r²SCAN+rVV10, for the best-conducting or the mean polarisation predicts that TaNF (space group Pmmn) has a lowest plasmon excitation energy (polarization-averaged or polarized along the best-conducting direction) of 3.42 eV.
r²SCAN+rVV10 gives CuCsO (space group Cmcm) a bulk modulus of 24 GPa, a modulus of rigidity (G) of 8 GPa and a Young's modulus E of 21 GPa.
r2SCAN predicts that ZnPtPdLi (space group F4̄3m) has an electrical resistivity at 300 K of 3.5 μΩ·cm.
r2SCAN gives LiAlC₂N₄ (space group C2/m) an average volume per atom of 9.8 Å³ per atom.
r2SCAN predicts that Sc₂B₂S (space group P6̄m2) has a formation energy from the elements of -1.31 eV per atom.
r2SCAN gives BiSeBr (space group Pnma) a clamped-ion dielectric permittivity ε(∞) of 7.72.
r2SCAN gives TiZrSr₂O₆ (space group P4/mmm) a calculated density of 5.18 g/cm³, an energy above the convex hull of competing phases of 49 meV per atom and a cohesive energy per atom of 6.57 eV per atom.
anisotropic Eliashberg theory in r²SCAN gives MoNb₂Si₂ (space group P4/mbm) an anisotropic Eliashberg Tc (r2SCAN) of 2.3 K.
HSE06 predicts that titanite-type TaAlCaO₅ has an average volume per atom of 12.7 Å³ per atom. In the lab, TaAlCaO5 (P21/c) shows a volume of 12.47 Å³/atom (170 K, diffraction).
r²SCAN+rVV10 predicts that Li2SnSiS4 (space group I-42m) has a formation energy from the elements of -1.01 eV per atom.
r²SCAN+rVV10 predicts that NbMo2Be (space group P42/mmc) has a calculated density of 8.37 g/cm³, an energy above the convex hull of competing phases of 261 meV per atom, a cohesive energy per atom of 5.60 eV per atom and a DOS at the Fermi level of 0.98 per eV per atom.
r2SCAN gives MgZnSn2O6 (space group R3) an average electron effective mass of 0.28 m_e.
r2SCAN gives AlTi2N3 (space group I4/mmm) a calculated density of 4.99 g/cm³, an energy above the convex hull of competing phases of 136 meV per atom, a cohesive energy per atom of 6.26 eV per atom and a DOS at the Fermi level of 0.27 per eV per atom.
r²SCAN+rVV10 predicts that Ga₂Te₃ (space group Imm2) has an average electron effective mass of 0.26 m_e. Experiment gives Ga2Te3 (α, cubic, F-43m) an electron mass of 0.39 m_e.
PET-OMat, anharmonic (SCPH), on a structure that the potential relaxed and DFT didn't predicts that PrAgBr₄ (space group P6̄) (temperature: 300) has a static frequency of the softest supercell mode at 300 K from SCPH with an MLIP of 4 1/cm, a lowest cell-doubling ω_static (SCPH, 300 K, MLIP) of 4 1/cm, a static SCPH frequency of the lowest zone-center optical mode (when polar) at 300 K using an MLIP of 10 1/cm, a σ^A (300 K, SCPH, MLIP, incl. zero-point motion) of 0.42, a vibrational free energy F_vib at T = 300 K (SCPH, ML potential) of -74.6 meV per atom and an anharmonicity score at 300 K for classical nuclei from SCPH with an ML potential of 0.43.
a learned potential, quasi-harmonic to first order, on a structure that the potential relaxed and DFT didn't gives TlNi₃As (space group P6̄m2) a direction-averaged linear CTE at 300 K (MLIP) of 16.7 10⁻⁶/K, an average Grüneisen parameter at 300 K from a machine-learning potential of 2.47, an αV KT (300 K, ML potential) of 6.72 MPa/K, a linear thermal expansion coefficient along the a axis at 300 K from a machine-learning potential of 14.1 10⁻⁶/K, a b-axis CTE at 300 K (ML potential) of 14.1 10⁻⁶/K and an axial thermal expansivity (1/c)(dc/dT) at 300 K from an ML potential of 22.0 10⁻⁶/K.
r²SCAN+rVV10 predicts that Sn(SO4)Br2 (space group P-1) has an average volume per atom of 21.0 Å³ per atom.
an optimally tuned hybrid with spin-orbit coupling predicts that BiAgCs₂Cl₆ double perovskite has a theoretical band gap Eg of 3.48 eV. When it is measured, the optical gap is 2.5 eV (from a Tauc plot for an indirect gap, at an unstated temperature, by diffuse reflectance, on a single crystal).
r2SCAN predicts that CuSr₂LiP₂ (space group Pmmn) has an εs of 17.3.
r2SCAN gives Al₂Ga₃Sc (space group P3̄m1) a net spin moment of 0.00 Bohr magnetons per atom.
PBEsol gives AlPd₂Si (space group Fm3̄m) a net spin moment of 0.00 Bohr magnetons per atom.
r2SCAN gives NbVO5 (space group Cmcm) a formation energy from the elements of -2.72 eV per atom.
r2SCAN predicts that MgZn (space group P63/mmc) has a solar-weighted absorptance of a planar surface of 16 %, a localised surface plasmon Q factor (−ε1/ε2) for 300 nm light of 3.73, a spectral reflectance at 300 nm of 85 %, a visible light transmittance of a film 10 nm thick of 14 % and a difference in %R between polarizations (λ = 300 nm) of 0 points.
r2SCAN predicts that NbCs₃F₈ (space group I4̄2m) has a r2SCAN-calculated ε_inf of 2.38.